Calculated properties

klockmannite copper(II) selenide
functional: PBE+D3(BJ)
volume: 19.7 Å³/atom
experiment: volume 19.31 Å³/atom (diffraction)

HfSnO₄ [Cmmm]
functional: DFT (PBEsol)
volume: 12.4 Å³/atom

ordered In₀.₂₅Al₀.₇₅P [R3m], (101̄0) in-plane biaxial strain of -0.75%
functional: PET-MAD-S 1.6+D3(BJ) (machine-learned potential)
volume: 21.3 Å³/atom

TiTa₂Si₆ [C222]
functional: MACE-MPA-0 (machine-learned potential)
volume: 14.3 Å³/atom

ordered WGe₀.₅Si₁.₅ [Cm], (001) in-plane biaxial strain of -2.4%
functional: DFT (PBE)
volume: 13.6 Å³/atom

SnY₂ZnS₆ [P6̄m2]
functional: PET-OMat-S (machine-learned potential)
volume: 24.3 Å³/atom

CoAuSn8 [C222], -2% uniaxial strain along [100]
functional: SevenNet-0 (machine-learned potential)
volume: 24.6 Å³/atom

GeSe (germanium selenide) [Ibam]
functional: rev-vdW-DF2
volume: 24.3 Å³/atom
experiment: GeSe (Pnma): volume 22.57 Å³/atom (diffraction)

Ge₆SiC₅ [Cm]
functional: DFT (PBEsol)
volume: 13.2 Å³/atom

ordered InP₀.₅As₀.₅ [P4̄m2]
functional: DFT (PBEsol)
volume: 26.8 Å³/atom

purple plague (AuAl₂) [Fm3̄m]
functional: DFT (PBEsol)
volume: 18.0 Å³/atom
experiment: volume 18.00 Å³/atom (diffraction)

HfTiO4 [I-4m2], -1% biaxial strain in the (001) plane
functional: DFT (PBEsol)
volume: 12.5 Å³/atom

rock-salt potassium fluoride
functional: DFT (PBE)
volume: 19.9 Å³/atom
experiment: volume 19.11 Å³/atom (diffraction)

HfSi₃C₄ [P4̄m2]
functional: MACE-MPA-0 (machine-learned potential)
volume: 11.8 Å³/atom

BiInO₃ (bismuth indate) [R3̄]
functional: revPBE
volume: 15.7 Å³/atom
experiment: BiInO3 (Pna21): volume 13.99 Å³/atom (diffraction)

ordered AlP₀.₅As₀.₅ [R3m], P = 2 GPa
functional: GFN1-xTB (tight binding)
volume: 20.9 Å³/atom

ZnB₄Sn [Pmmm]
functional: DFT (PBEsol)
volume: 10.4 Å³/atom

Pt₆RhIr [P6̄m2], (0001) in-plane biaxial strain of -3.6%
functional: DFT (PBEsol)
volume: 14.2 Å³/atom

FeAs [F-43m]
functional: optB88-vdW
volume: 18.1 Å³/atom
experiment: FeAs (Pnma): volume 13.82 Å³/atom (diffraction)

calcite-type indium borate [R3̄c]
functional: MACE-MPA-0 (machine-learned potential)
volume: 10.9 Å³/atom
experiment: volume 10.36 Å³/atom (296 K, diffraction)

LaLuO3 [Pnma]
functional: PET-MAD-S 1.6+D3(BJ) (machine-learned potential)
volume: 14.3 Å³/atom

Ti2MoPtSi4 [Pm]
functional: DFT (r2SCAN)
volume: 14.6 Å³/atom

PAsO4 [Cmcm]
functional: DFT (PBE)
volume: 12.6 Å³/atom
experiment: PAsO4 (Pnma): volume 12.71 Å³/atom (diffraction)

Sb₂O₅ (antimony(V) oxide) [I4/mmm]
functional: RPBE
volume: 20.8 Å³/atom
experiment: Sb2O5 (C2/c): volume 11.37 Å³/atom (diffraction)